| compound | space group | system | theory | remark | result | expt. |
|---|---|---|---|---|---|---|
| As₂FeAlO₆ | R3m, rhombohedral | - | GGA-PBEsol | doubtful | calculated widest band gap in the vicinity of the Fermi level 0.655 eV; calculated E_gap (HOMO-LUMO) 0.655 eV | - |
| ordered Mg₀.₅Zn₀.₅O | P3m1, trigonal | neutral missing oxygen atom (VO) (next to 3 Mg and 1 Zn), 36 atoms per supercell | LDA | - | calculated widest band gap in the vicinity of the Fermi level 1.636 eV; calculated E_gap (HOMO-LUMO) 1.636 eV | Mg0.5Zn0.5O (alloy): band gap = 4.5 eV (film) |
| CaZrO3 | P3m1 | Sc substituting for Zr, under +2% of biaxial strain in the (0001) plane (on the ordered crystal's own axes), 1 in 6 | GGA-PBE | - | calculated widest band gap in the vicinity of the Fermi level 3.497 eV; calculated E_gap (HOMO-LUMO) 0.000 eV | - |
| AlNbO4 | Pnc2 | Zn substituting for Al, 1 in 4 | HSE | - | calculated widest band gap in the vicinity of the Fermi level 3.269 eV; calculated E_gap (HOMO-LUMO) 1.146 eV; total spin magnetic moment of the cell 1 μB; max. atomic spin moment ms 0.416 μB | - |
| Zn2SSe | R3m | - | HSE06@PBE | - | calculated widest band gap in the vicinity of the Fermi level 2.347 eV; calculated E_gap (HOMO-LUMO) 2.347 eV | - |
| wurtzite MgTe | P6₃mc, hexagonal | neutral missing magnesium atom (VMg), 36 atoms per supercell | AM05 | - | calculated widest band gap in the vicinity of the Fermi level 2.332 eV; calculated E_gap (HOMO-LUMO) 0.000 eV | undoped MgTe (β, wurtzite, P63mc): band gap = 3.49 eV (direct) |
| LaYH₆O₆ | P6̄, hexagonal | neutral oxygen self-interstitial (Oᵢ), 28 atoms per supercell | r²SCAN | - | calculated widest band gap in the vicinity of the Fermi level 4.667 eV; calculated E_gap (HOMO-LUMO) 4.667 eV | - |
| CdHgZnTe3 | P3m1 | neutral Cd-on-Zn antisite, under -2.4% of biaxial strain in the (0001) plane (on the ordered crystal's own axes), 24-atom cell | HSE06@PBE | - | calculated widest band gap in the vicinity of the Fermi level 0.941 eV; calculated E_gap (HOMO-LUMO) 0.941 eV | - |
| WMoS₂Te₂ | P3m1, trigonal | - | rVV10 | - | calculated widest band gap in the vicinity of the Fermi level 0.486 eV; calculated E_gap (HOMO-LUMO) 0.486 eV | - |
| Os2Si3 | Pbcn | - | PBE0@PBE | - | calculated widest band gap in the vicinity of the Fermi level 2.163 eV; calculated E_gap (HOMO-LUMO) 2.163 eV | band gap = 2.3 eV (orthorhombic) |
| MnSiN₂ | Pna2₁, orthorhombic | antimony-for-silicon substitution (SbSi), 1 of 8 replaced | r²SCAN | - | calculated widest band gap in the vicinity of the Fermi level 0.880 eV; calculated E_gap (HOMO-LUMO) 0.429 eV | undoped MnSiN2 (Pna21): band gap = 3.5 eV (powder, diffuse reflectance) |
| ordered Sn₀.₂Si₀.₈C | R3m, rhombohedral | boron-for-carbon substitution (BC) (site 4 of 5), 1 of 15 replaced | GFN1-xTB (tight binding) | - | calculated widest band gap in the vicinity of the Fermi level 1.509 eV; calculated E_gap (HOMO-LUMO) 0.000 eV | - |
| Mo₃Se₂S₄ | - | nanosheet | GFN1-xTB (tight binding) | - | calculated widest band gap in the vicinity of the Fermi level 1.294 eV; calculated E_gap (HOMO-LUMO) 1.294 eV | - |
| Cu₂ZnGeTe₄ | I4̄, tetragonal | neutral interstitial argon (Arᵢ), 40-atom supercell at +0.8% (001) epitaxial strain | HSE | - | calculated widest band gap in the vicinity of the Fermi level 0.759 eV; calculated E_gap (HOMO-LUMO) 0.759 eV | - |
| NaSnN | P6₃mc, hexagonal | antimony-for-tin substitution (SbSn), x_Sb = 12.5% | PBE+D3 | - | calculated widest band gap in the vicinity of the Fermi level 0.884 eV; calculated E_gap (HOMO-LUMO) 0.000 eV | - |
| ScAl3N4 | Pmm2 | - | revTPSS | - | calculated widest band gap in the vicinity of the Fermi level 2.568 eV; calculated E_gap (HOMO-LUMO) 2.568 eV | - |
| ordered Sn₀.₅Ge₀.₅O₂ | Cmmm, orthorhombic | vanadium-for-tin substitution, 1 of 4 replaced | GGA-PBEsol | - | calculated widest band gap in the vicinity of the Fermi level 0.903 eV; calculated E_gap (HOMO-LUMO) 0.336 eV | - |
| ordered AlAs₀.₅P₀.₅ | P4̄m2, tetragonal | selenium-for-phosphorus substitution (SeP), 1 of 8 replaced | GGA-PBEsol | - | calculated widest band gap in the vicinity of the Fermi level 1.231 eV; calculated E_gap (HOMO-LUMO) 0.000 eV | - |
| HgCd₃S₃Se | P3m1, trigonal | neutral missing cadmium atom (VCd) (next to 4 S), 32 atoms per supercell | r²SCAN | doubtful: the moment doesn't fit the electron count, so bands are partly filled on this k-mesh | calculated widest band gap in the vicinity of the Fermi level 0.854 eV; calculated E_gap (HOMO-LUMO) 0.000 eV | - |
| InTiF₄ | P4̄3m, cubic | neutral titanium-on-indium antisite (TiIn), 24 atoms per supercell | GGA-PBEsol | - | calculated widest band gap in the vicinity of the Fermi level 3.510 eV; calculated E_gap (HOMO-LUMO) 0.000 eV | - |
| W₂Mo₂S₃Se₅ | Pm, monoclinic | - | HSE06@PBE | - | calculated widest band gap in the vicinity of the Fermi level 1.223 eV; calculated E_gap (HOMO-LUMO) 1.223 eV | - |
| La₅YO₉ | Cm, monoclinic | - | r²SCAN | - | calculated widest band gap in the vicinity of the Fermi level 4.277 eV; calculated E_gap (HOMO-LUMO) 4.277 eV | - |
| Cs₃P₂Cl₉ | P3̄m1, trigonal | - | HSE06@PBE | - | calculated widest band gap in the vicinity of the Fermi level 2.958 eV; calculated E_gap (HOMO-LUMO) 2.958 eV | - |
| ordered Al₀.₇₅Ga₀.₂₅P | P4̄3m, cubic | neutral phosphorus-on-gallium antisite (PGa), 32 atoms per supercell | r²SCAN | - | calculated widest band gap in the vicinity of the Fermi level 0.910 eV; calculated E_gap (HOMO-LUMO) 0.384 eV | - |